First-principles data

crystal, space group, case, observed, functional, remark, result
TlCu2Se2, #139, "S_Se, 25% S doping", -, PBE, -, density of states N(E) averaged over approximately EF ± 0.4 eV 0.514 states/eV per atom
AlB2P2As, #156, "(11-20) surface, 5.0 Å thick film", -, PBEsol, -, work function Φ 5.30 eV
C54-titanium disilicide, -, "neutral V_Si, 36-atom host supercell, Si-rich regime", -, PBEsol, -, energy of formation 2.86 eV
orthorhombic calcium manganate, -, "(100) surface, 10.6 Å thick film", -, LAK, not the ground state, largest on-site spin moment 2.851 μB
Ta2C (tantalum hemicarbide), -, "(10-10) film, about 8 Å thick, with tungsten in place of the outermost tantalum", -, PBEsol, -, density of states N(E) averaged over approximately EF ± 0.2 eV 0.646 states/eV per atom
ordered GeS0.5Se0.5, #26, "sheet, 1-layer slab", "bulk GeS0.5Se0.5 (alloy, Pnma): band gap 1.38 eV (polarised absorption and photoreflectance)", HSE06@PBE, -, calculated bandgap energy 1.83 eV
AlCo2Nb, #123, "(110) surface, 3.9 Å thick film", -, r2SCAN, -, nearest-neighbor distance averaged over all atoms 2.461 Å; film thickness t from the outermost nuclear positions 2.356 Å; minimum distance between any two atoms 2.446 Å
AuScGe, #129, "(100) surface, 4.8 Å thick film", -, PBE, -, surface formation energy 0.65 J m-2